Computed values

formula  space group  case  method  result  observed
Fe₄PrP₁₂  Im-3  -  vdW-DF-cx  cell volume per atom 13.8 A^3/atom  volume = 14.03 Å³/atom (diffraction)
InAgCs₂Cl₆ double perovskite  Fm-3m  -  r2SCAN0  cell volume per atom 28.9 A^3/atom  volume = 28.68 Å³/atom (213 K, diffraction)
orthorhombic CrAg₂O₄  -  using the r²SCAN-relaxed structure  HISS  calculated minimum direct energy gap 2.99 eV  -
Rb₂In₂Te₆O₁₆  P-1  -  r2SCAN meta-GGA  formation enthalpy -1.39 eV atom⁻¹  -
CoBr₂  P-3m1  -  PBE0  calculated band gap 4.34 eV  CoBr2 (P-3m1): band gap = 3.0 eV (film, 1 layer, scanning tunnelling spectroscopy)
In₂Na₂GeS₆  Cc  -  SCAN  formation enthalpy -0.91 eV atom⁻¹  -
Sb2O5  C2/c  -  HSE06, corrected for spin-orbit coupling  formation enthalpy -1.23 eV atom⁻¹  formation enthalpy = -971.9 kJ/mol, or -1.439 eV/atom (298 K)
L12 Al₃Sc  Pm-3m  -  DFT (PBEsol)  cell volume per atom 16.9 A^3/atom  -
GaZrPd₂  Fm-3m  -  BEEF-vdW  formation enthalpy -0.69 eV atom⁻¹  -
delta-TaN  -  -  BEEF-vdW  lattice parameter a 4.421 Å  a = 4.33 Å (powder)
Ni3(BO3)2  Pnnm  -  DFT (PBE)  calculated minimum direct energy gap 1.11 eV  -
Hg₃Cs₂I₈  Cm  -  r2SCAN meta-GGA  formation enthalpy -0.83 eV atom⁻¹  -
gamma-CuBr  -  -  LAK  B0 45 GPa  bulk modulus = 39 GPa (zincblende)
Tl₆SeI₄  P4/mnc  using the r2SCAN-rVV10 relaxed structure  G₀W₀@r2SCAN, plus r2SCAN's shift by spin-orbit coupling  calculated band gap 2.23 eV  band gap = 1.86 eV (tetragonal, direct)
MgSrF₄  P2₁  using the r²SCAN-relaxed structure  HSE06 with spin-orbit coupling  calculated band gap 9.09 eV  -
CsCl-type AuTm  -  -  SCAN  lattice parameter a 3.488 Å  a = 3.516 Å (CsCl type, 298 K)